NbRu5Al4 (P4/mmm) by DFT (r2SCAN) → cell volume per atom 14 Å³/atom
Zr4CrS4 (I4/m) by DFT-PBEsol → cell volume per atom 18 Å³/atom
Ca3Fe2O5I2 (I4/mmm) by MACE-MPA-0 (machine-learned potential) → cell volume per atom 20 Å³/atom
Rh4Ni3PtGe4 (P-43m), under 9 GPa pressure by DFT (r2SCAN) → cell volume per atom 14 Å³/atom
ZrMnRh2 (P4/mmm) by DFT (r2SCAN) → cell volume per atom 16 Å³/atom
W2AlC (P6_3/mmc) by DFT-PBEsol → cell volume per atom 13 Å³/atom
Nb2PtPd3 (Pmm2), -0.75% biaxial strain in the (100) plane by DFT-PBEsol → cell volume per atom 15 Å³/atom
ordered GaAs0.25Sb0.75 (I-42m) by PET-OMat-S (machine-learned potential) → cell volume per atom 28 Å³/atom
Si2CN4 (Aea2), -0.5% [010] uniaxial strain by DFT-PBEsol → cell volume per atom 13 Å³/atom
Cr2Rh2C (R-3m) by vdW-DF2 → cell volume per atom 12 Å³/atom
Li2SnI4 (P1), P1 order with 38% unlike pairs by DFT-PBEsol → cell volume per atom 33 Å³/atom
EuAgTeF (P4/nmm) by DFT (r2SCAN) → cell volume per atom 22 Å³/atom
Al2GeTe (I-42d), at 4 GPa by SCAN0 → cell volume per atom 25 Å³/atom
MgYCu2 (P6_3/mmc) by SOGGA11 → cell volume per atom 20 Å³/atom
Y2FeAu (P4/mmm), +0.75% isotropic strain within the (001) plane by DFT-PBEsol → cell volume per atom 20 Å³/atom
Ag2O3 (Fdd2), +1% biaxial strain in the (100) plane by DFT (r2SCAN) → cell volume per atom 13 Å³/atom [lab value: unstrained Ag2O3 (Fdd2): volume = 12.36 Å³/atom (diffraction)]